crystal & symmetry & case & observed & theory & remark & average electron effective mass [mₑ] \\
\hline
ZnCS₃ & #167 & - & - & PBE+D4 & - & 0.43 \\
hexagonal Na₃Sb & - & - & - & PBEsol & - & 0.06 \\
HfSiC₂ & #156 & [11̄00] axis strained uniaxially by +2% & - & PBEsol & - & 0.33 \\
MgZnSSe & P3m1 & at 1.5 GPa & - & PBEsol & - & 0.17 \\
wurtzite ZnO & P63mc & +2% biaxial strain in the (0001) plane, other dimensions held & unstrained ZnO (P63mc): electron mass 0.24 mₑ & AM05 & - & 0.14 \\
half-Heusler TiNiSn & - & under an applied pressure of 2.5 GPa & TiNiSn (half-Heusler, F-43m): electron mass 1.9 m_e (polycrystal, 1.3e+19 carriers per cm³, 298 K, density-of-states, derived from Seebeck coefficient and carrier density, minor Ti6Sn5 and Sn phases, Seebeck and Hall) & WC & - & 0.76 \\
LiF & - & - & - & GLLB-SC & - & 0.90 \\
3R-CuGaO₂ & - & - & - & PBEsol & - & 0.47 \\
rock-salt KBr & #225 & - & electron mass 0.7 m_e (polaron mass, low temperature, cyclotron resonance) & PBE+D3 & - & 0.39 \\
cubic BaF2 & Fm-3m & at 10 GPa & - & PBEsol & - & 0.47 \\
beta-cristobalite SiO₂ & #122 & ε_biax = +2% in the (001) plane & SiO2 (amorphous): electron mass 0.5 m_e (film, tunnelling effective mass, thermally grown thin oxide, Fowler-Nordheim tunnelling) & rSCAN & - & 0.56 \\
fluorite CdF₂ & - & ε_biax = +0.8% in the (001) plane & unstrained CdF2 (Fm-3m): electron mass 0.4 m_e & MS2 & - & 0.38 \\
rutile HfO₂ & #136 & - & - & mBJ & - & 0.88 \\
cubic BAs & - & under an applied pressure of 6 GPa & - & PBEsol & - & 0.29 \\
ZnCSe₃ & #167 & - & - & r²SCAN & doubtful: the gap is so narrow that the bands may be inverted & 0.28 \\
MgGeN₂ & #166 & ε_biax = -1.5% in the (0001) plane & - & PBEsol & - & 0.39 \\